{"compound": "Hf₃S₄Se₂", "space_group": "Cm", "method": "PBE+D3(BJ)", "cell volume per atom [Å3/atom]": 22.5}
{"compound": "SnZnSe₂", "space_group": "R3m", "method": "PBE+D3(BJ)", "cell volume per atom [Å3/atom]": 26.7}
{"compound": "InGaTe₂", "space_group": "R3m", "method": "MACE-MPA-0+D3(BJ) (machine-learned potential)", "cell volume per atom [Å3/atom]": 31.4}
{"compound": "fcc Pd", "method": "SCAN", "cell volume per atom [Å3/atom]": 14.9, "experiment": "volume = 14.75 Å³/atom (diffraction)"}
{"compound": "NiZnAl2", "space_group": "P21/m", "method": "MACE-MPA-0 (machine-learned potential)", "cell volume per atom [Å3/atom]": 14.1}
{"compound": "Ga₂PAs", "space_group": "Pmn2₁", "method": "DFT-PBEsol", "cell volume per atom [Å3/atom]": 21.3}
{"compound": "Mg₃Zn₂CdTe₆", "space_group": "P31m", "method": "PET-OMat-S (machine-learned potential)", "cell volume per atom [Å3/atom]": 33.1}
{"compound": "MgHgSi2S5O", "space_group": "P1", "method": "WC", "cell volume per atom [Å3/atom]": 17.5}
{"compound": "In₂GaB₃N₃P₃", "space_group": "P31m", "method": "PET-OMat-S+D3(BJ) (machine-learned potential)", "cell volume per atom [Å3/atom]": 13.0}
{"compound": "In4Ga2TeSe5", "space_group": "Cm", "method": "PBE+D3(BJ)", "cell volume per atom [Å3/atom]": 28.4}
{"compound": "Zn₂SSe", "space_group": "P3m1", "method": "DFT-PBE", "cell volume per atom [Å3/atom]": 21.8}
{"compound": "Si₂CGe", "space_group": "P3m1", "method": "DFT-PBEsol", "cell volume per atom [Å3/atom]": 15.5}
{"compound": "HfZrTi₆N₈", "space_group": "P2/m", "method": "PET-MAD-S 1.6 (machine-learned potential)", "cell volume per atom [Å3/atom]": 10.1}
{"compound": "wurtzite AlAs", "space_group": "P6₃mc", "method": "DFT-PBE", "cell volume per atom [Å3/atom]": 23.6, "experiment": "AlAs (F-43m): volume = 22.67 Å³/atom (diffraction)"}
{"compound": "Cs₂PbSnI₆", "space_group": "Pmc2₁", "method": "DFT (LDA)", "cell volume per atom [Å3/atom]": 40.7}
{"compound": "2H-BaMnO₃", "space_group": "P6₃/mmc", "method": "MACE-MPA-0 (machine-learned potential)", "remark": "not the ground state", "cell volume per atom [Å3/atom]": 14.4, "experiment": "volume = 13.54 Å³/atom (diffraction)"}